formula; space group; system; method; result; measured
LaMgZn2; P4/mmm; -; r2SCAN meta-GGA; "density 5.66 g/cm^3; cohesive energy E_c 2.35 eV per atom; density of states at the Fermi level 0.652 per eV per atom"; -
CaCl2 (calcium chloride); I4_1/amd; -; HSE06 hybrid DFT; calculated bandgap energy 7.0 eV; CaCl2 (Pnnm): band gap 10.5 eV (single crystal, XPS and quantum yield)
K2Pd3IrTe4; P-4m2; wavelength: 633, thickness: 10; r²SCAN, from the optical spectrum; free-carrier plasma energy 3.69 eV; -
NaBiCu2Cl6; R-3; temperature: 300; PET-OMAD, anharmonic (SCPH), static frequency at 300 K (on a structure that the potential relaxed and DFT didn't); static ω(Γ) of the lowest optical branch at T = 300 K (SCPH, MLIP) 35 cm^-1; -
RbAgTe; P4/nmm; -; r²SCAN+rVV10; "density 5.54 g/cm^3; formation energy with respect to competing phases 30 meV atom⁻¹; cohesive energy E_c 2.88 eV per atom"; -
BaSrNI; R-3m; -; r²SCAN+rVV10; net spin moment 0.0 μB/atom; -
UBC (uranium borocarbide); Cmcm; -; r2SCAN meta-GGA; formation enthalpy -0.5 eV per atom; -
LiNiRuGe; Pnma; -; r2SCAN meta-GGA; V/N 12 Å^3/atom; -
Tl4SnS4; P21/c; -; r²SCAN+rVV10; "density 6.96 g/cm^3; formation energy with respect to competing phases -13 meV atom⁻¹; cohesive energy E_c 3.30 eV per atom"; density 6.8 g/cm³ (monoclinic, calculated from X-ray cell)
Sc3CoC4; Immm; -; r2SCAN meta-GGA; V/N 11 Å^3/atom; volume 11.11 Å³/atom (293 K, diffraction)
SrPb3Bi4; Pm-3m; -; r2SCAN meta-GGA; net spin moment 0.0 μB/atom; -
ordered Rb0.5Na0.5Bi; P4/mmm; -; r²SCAN+rVV10, from the optical spectrum; free-carrier plasma energy 6.47 eV; -
CuGePS; Pca2_1; -; r2SCAN meta-GGA; "density 4.42 g/cm^3; cohesive energy E_c 3.81 eV per atom"; -
BaNiN; P4_2/mmc; -; r²SCAN+rVV10, from the optical spectrum; free-carrier plasma energy 3.46 eV; -
KCuZrSe3; Cmcm; -; r²SCAN, of the electrons alone; RI 2.958; -
Pd2GaSb; Pmn2_1; -; r²SCAN, for the best-conducting or the mean polarisation; first plasmon energy E_p (best-conducting or mean polarisation) 14.99 eV; -